First-principles data

Heusler ScPd2Ga by SCAN → theoretical band gap Eg 0.00 eV
cubic cadmium(II) selenide [F-43m] by HSE06@PBE → theoretical band gap Eg 1.40 eV [experiment: band gap 1.7 eV (zincblende, 300 K)]
CuAu-ordered In0.5Ga0.5Sb [P-4m2], on the lattice of InAlSb2 by GGA-PBEsol → theoretical band gap Eg 0.00 eV [experiment: unstrained In0.5Ga0.5Sb (alloy, F-43m): band gap 0.43 eV]
Al2AsSb [P-4m2] by r²SCAN → theoretical band gap Eg 1.05 eV
zinc-blende CdTe [F-43m], +1% biaxial strain in the (001) plane, other dimensions held by GLLB-SC → theoretical band gap Eg 1.33 eV [experiment: unstrained CdTe (F-43m): band gap 1.44 eV]
zinc-blende boron monophosphide, +2.4% biaxial strain in the (001) plane, other dimensions held by PBEsol+D3(BJ) → theoretical band gap Eg 0.80 eV [experiment: unstrained BP (F-43m): band gap 2.0 eV (298 K)]
famatinite-type In0.25Ga0.75P by GGA-PBEsol → theoretical band gap Eg 1.33 eV
BeO [P42/mnm] by HSEsol → theoretical band gap Eg 8.97 eV [experiment: BeO (P63mc): band gap 10.4 eV]
SnF4 [I4/mmm] by HSE06@PBE → theoretical band gap Eg 5.36 eV
dolomite-type SrB2SnO6 by GGA-PBE → theoretical band gap Eg 3.69 eV
Ti2CSn MAX phase by vdW-DF-C09 → theoretical band gap Eg 0.00 eV
antifluorite Li2Te [Fm-3m], at 3 GPa by WC → theoretical band gap Eg 2.57 eV
NiZn3 [P4/mmm], on the lattice of NiCu3 by LDA → theoretical band gap Eg 0.00 eV
rock-salt strontium monoselenide by HSE → theoretical band gap Eg 3.42 eV [experiment: band gap 3.81 eV (NaCl type, single crystal, 2 K, indirect, X conduction band to Gamma valence band)]
rock-salt calcium monoselenide [Fm-3m], at 4 GPa by LDA → theoretical band gap Eg 1.52 eV [experiment: CaSe (NaCl type, Fm-3m) at ambient pressure: band gap 3.85 eV (single crystal, 2 K, indirect, X conduction band to Γ valence band)]
Li2CN2 [I4/mmm] by GW (G0W0@PBE) → theoretical band gap Eg 5.91 eV